Calculated properties

Formula  Space group  Case  Method  Remark  Result  expt.
tetragonal SrAg$_{2}$Ga$_{2}$  No. 139  -  mBEEF  -  DOS near E$_{F}$ (about ±0.2 eV) 0.417 states/eV per atom  -
tetragonal SrAg$_{2}$GeP  No. 107  -  LDA (VWN)  -  DOS near E$_{F}$ (about ±0.2 eV) 0.218 states/eV per atom  -
SrMgO2  P4/nmm  -  HSE  doubtful: two programs disagree under PBEsol  lattice parameter c 7.514 angstrom  -
Cu2MgCl4  P-42m  -  GGA-PBEsol  -  atomic volume 21 Å^3/atom  -
trigonal ordered Ca$_{0.5}$Sr$_{2.5}$As$_{2}$  No. 164  -  GGA-PBEsol  -  atomic volume 31 Å^3/atom  -
tetragonal PdNiSi  No. 129  -  HSE  -  computed E$_{g}$ 0.0 eV  -
cubic ordered Mg$_{0.25}$Hg$_{0.75}$O  No. 215  -  MACE-MPA-0 (machine-learned potential)  doubtful: the cell is unstable against strain in DFT  longitudinal sound velocity v$_{l}$ (polycrystalline) 3.569 km/s; polycrystalline transverse sound velocity 1.238 km/s; θ$_{D}$^el 163.6 K  -
tetragonal ordered Mg$_{0.2}$Cd$_{0.8}$Te  No. 119  -  r2SCANh  -  computed direct gap E$_{g}$,dir 1.972 eV  -
Sc2TiN2  R-3m  -  GGA-PBEsol  -  atomic volume 13 Å^3/atom  -
orthorhombic W$_{3}$TaSe$_{4}$Te$_{4}$  No. 25  -  rVV10  -  atomic volume 25 Å^3/atom  -
KB3S5  P1  -1.2% uniaxial strain along [010]  DD-PBE0  -  computed direct gap E$_{g}$,dir 4.383 eV  -
Pb2MgSnTe4  P2/m  -  HSE  doubtful  m$_{e}$* 0.22 m_e  -
Ba4SeTe3  Pmmm  -  r2SCANh  -  computed E$_{g}$ 2.5 eV  -
trigonal Li$_{2}$HfI$_{6}$  No. 162  -  PET-OMAD-S+D3(BJ) (machine-learned potential)  -  Voigt–Reuss–Hill shear modulus 13.45 GPa; polycrystalline Young's modulus (Hill) 32.83 GPa; C$_{11}$ 42.47 GPa; C$_{12}$ 10.17 GPa; C$_{13}$ 8.36 GPa; C$_{33}$ 38.03 GPa  -
tetragonal ZnCo$_{2}$In  No. 123  -  SevenNet-0 (machine-learned potential)  doubtful: it relaxed to a cell whose proportions differ from the given one's by over 8%  atomic volume 14 Å^3/atom  -
low quartz (SiO$_{2}$)  -  [1$\bar{1}$00], [0001] shear strain component = +6.75%  rigid-ion Morse (force field)  -  lowest optical-branch frequency at the BZ center (negative for an imaginary mode) 150.7 cm^-1  -
CSe2  Cmce  at 4.5 GPa  PBEsol+D3(BJ)  -  atomic volume 20 Å^3/atom  -
Hg3SSeTe  P3m1  -  LDA  -  ΔE$_{f}$ -0.2 eV/atom  -
rhombohedral BaPbF$_{6}$  No. 166  -  HSE  -  computed direct gap E$_{g}$,dir 5.306 eV  -
rhombohedral V$_{6}$Mo  No. 148  -3% equibiaxial strain in (0001)  MACE-MPA-0 (machine-learned potential)  -  atomic volume 13 Å^3/atom  -
tetragonal CaMgZn  No. 107  using the CaMgCu cell parameters  SCAN  -  computed E$_{g}$ 0.0 eV  -
delafossite AgInO2  R-3m  -3% uniaxial strain along [11-20], other dimensions held  WC  -  lowest optical-branch frequency at the BZ center (negative for an imaginary mode) 69.46 cm^-1  -
L10 AuCu  -  -  EAM (force field)  -  atomic volume 14 Å^3/atom  volume 14.39 Å³/atom (diffraction)
rhombohedral GeSi$_{8}$C  No. 160  under 4 GPa pressure  MACE-MPA-0 (machine-learned potential)  -  lowest optical-branch frequency at the BZ center (negative for an imaginary mode) 63.70 cm^-1  -